Simulation summary

At the PET-OMAD-S (machine-learned potential) level, Tc$_{2}$Al (I4/mmm) shows a V/N of 14 Å³/atom. According to AIREBO (force field), an isolated sheet of carbon (C) (ε$_{biax}$ = +1% in plane) has an E(ε) − E(0) of 6.668 meV/atom and a mean in-plane 2D stress (positive = tensile) of 4.099 N/m. At the LDA level, Mn$_{2}$ZnTe$_{3}$ (P$\bar{3}$m1) (under uniaxial strain of -0.5% in the [0001] direction) shows a density of states within about 0.2 eV of the Fermi energy of 0.697 states/eV per atom, a spin polarization ratio near the Fermi energy of -33.45 %, a highest spin moment of any atom of 3.413 μB, an E(ε) − E(0) of 0.102 meV/atom and a uniaxial stress σ (positive in tension) of -0.303 GPa. According to WC, Au2O (Pn-3m) has a longitudinal sound velocity v$_{l}$ (polycrystalline) of 3.049 km/s, a polycrystalline shear wave velocity of 0.421 km/s and a Debye temperature from elastic wave velocities of 55.51 K. At the PBE+D3(BJ) level, hexagonal lanthana (-3% (0001) biaxial strain) shows an effective mass of electrons of 1.28 mₑ. According to Stillinger-Weber (force field), CdZnS2 (R3m) (-1% biaxial strain in the (10-10) plane) has a lowest zone-center optical phonon frequency (negative if imaginary) of 104.0 cm-1. At the LDA level, Pt$_{3}$PdSi$_{4}$ (Pm) (+2.25% (010) biaxial strain) (remark: doubtful) shows an E(ε) − E(0) of 9.532 meV/atom. At the HSE06@PBE level, Hf$_{3}$SnO$_{8}$ (Amm2) (+3.6% (001) biaxial strain) shows a calculated band gap of 3.9 eV. At the spline MEAM (force field) level, R8 silicon (R$\bar{3}$) (+2% biaxial strain parallel to (0001), zero out-of-plane strain) (remark: doubtful: the cells may differ in a second way, such as a distortion that only some of them made, so their differences needn't come from the stated change) shows a lowest zone-center optical phonon frequency (negative if imaginary) of 113.2 cm-1. Measurements on BPO4 (I-4) find a volume of 10.38 Å³/atom (diffraction). At the LDA level, cristobalite-type boron phosphate (I$\bar{4}$) shows a V/N of 10 Å³/atom. In experiments on NaO3Cl (P213), the highest zone-centre phonon is 984 cm⁻¹ (Raman). According to PBEsol, NaO$_{3}$Cl (P2$_{1}$/m) (remark: without LO-TO splitting) has a highest Γ-point phonon frequency of 957 cm-1. According to r2SCAN, YScInN3 (Pm) has a crystallographic density D$_{x}$ of 6.202 g cm⁻³, an avg. NN distance r$_{NN}$ of 2.316 Å, a unit-cell parameter a of 5.728 Å, a b-axis length of 3.340 Å, a lattice parameter c of 8.137 Å and a lattice parameter β (conventional cell) of 90.71 °. According to MACE-MPA-0 (machine-learned potential), MgZnO$_{2}$ (P3m1) (+2% (11$\bar{2}$0) biaxial strain) has a V/N of 13 Å³/atom. At the PBEsol level, ZrNbN$_{2}$ (I4$_{1}$/amd) (remark: doubtful: it includes the strain energy of another functional's geometry) shows a total-energy difference E − E_P3m1 of -467.3 meV/atom. According to SevenNet-l3i5 (machine-learned potential), HfTa3NbC5 (I4mm) has a heat of formation of -0.7 eV/atom. At the PBEsol level, an isolated sheet of MnSb$_{2}$F$_{12}$ shows an ionization potential of 7.9 eV. At the MACE-MPA-0 (machine-learned potential) level, InAlO$_{3}$ (Pm$\bar{3}$m) shows a Hill-averaged shear modulus G$_{H}$ of 76.20 GPa, a Hill-averaged Young's modulus of 194.7 GPa, a c$_{11}$ of 238.7 GPa, a c$_{12}$ of 99.77 GPa, a c$_{44}$ of 81.04 GPa and a ν$_{VRH}$ of 0.278. According to PBE, NbAl5 (P6322) (+0.8% uniaxial strain along [0001]) has an average Poisson strain of -0.277 %. At the rev-vdW-DF2 level, HfMoPb$_{2}$S$_{4}$ (P$\bar{6}$m2) shows a density of states within about 0.2 eV of the Fermi energy of 0.491 states/eV per atom. According to PBEsol, an isolated sheet of SnGeTe$_{2}$ (remark: doubtful) has an ionization potential of 4.0 eV. At the PBE+U level, Na$_{2}$Mn$_{5}$O$_{10}$ (P$\bar{1}$) shows a calculated gap between occupied and unoccupied bands at the sampled k-points (may overestimate the band gap, reported as 0 below 0.1 eV) of 0.00 eV. At the PBE level, an isolated sheet of MoSSe (remark: doubtful) shows an ionization potential of 6.0 eV. According to PBEsol, hafnium oxysulfide (HfOS) (P2$_{1}$3) has an effective mass of electrons of 0.87 mₑ. At the optB88-vdW level, rock salt titanium mononitride (+0.75% (001) biaxial strain) shows a density of states within about 0.2 eV of the Fermi energy of 0.444 states/eV per atom, a ⟨v$_{F}$⟩ of 6.719 10⁵ m/s, an E(ε) − E(0) of 2.073 meV/atom and an average in-plane stress (tensile positive) of 4.634 GPa. According to PBEsol, Ni2InSb (Fm-3m) has a unit-cell parameter a of 6.303 Å, a crystallographic density D$_{x}$ of 9.391 g cm⁻³, an avg. NN distance r$_{NN}$ of 2.729 Å, a shortest In nearest-neighbour distance of 2.729 Å and a longest In–X distance (X = first-shell neighbor) of 2.729 Å. As measured, FePt (CuAuI type, P4/mmm) has an ordered moment of 2.8 μB (for Fe, 300 K, ordered, moment parallel to c, neutron diffraction). At the WC level, iron platinum (FePt) (Pm$\bar{3}$m) (remark: not the ground state) shows a density of states within about 0.2 eV of the Fermi energy of 1.353 states/eV per atom, a ⟨v$_{F}$⟩ of 3.105 10⁵ m/s, a spin polarization ratio near the Fermi energy of -81.75 % and a highest spin moment of any atom of 3.036 μB. According to PET-OMat-S (machine-learned potential), HfTiV$_{2}$Si$_{4}$ (Pm) has a V/N of 15 Å³/atom. As measured, GaAs (F-43m) has a volume of 22.59 Å³/atom (diffraction). According to LAK, zinc-blende GaAs (F-43m) has a V/N of 24 Å³/atom. According to MACE-MPA-0 (machine-learned potential), Nb$_{4}$VC$_{5}$ (R$\bar{3}$m) (+1% (11$\bar{2}$0) biaxial strain) has a V/N of 11 Å³/atom. According to SevenNet-l3i5 (machine-learned potential), LuTi2S4I (P4/mmm) has a compression modulus of 57 GPa. In the lab, unstrained CsI (B2 (CsCl-type), Pm-3m) shows a band gap of 6.3 eV. According to HSE06@PBE, NaCl-type cesium iodide (-1.5% (001) biaxial strain) has a calculated lowest direct bandgap of 4.980 eV. At the PBE level, Bi$_{2}$FeAlO$_{6}$ (P4/mmm) shows a density of states within about 0.2 eV of the Fermi energy of 0.329 states/eV per atom, a spin polarization ratio near the Fermi energy of -58.21 % and a highest spin moment of any atom of 2.158 μB.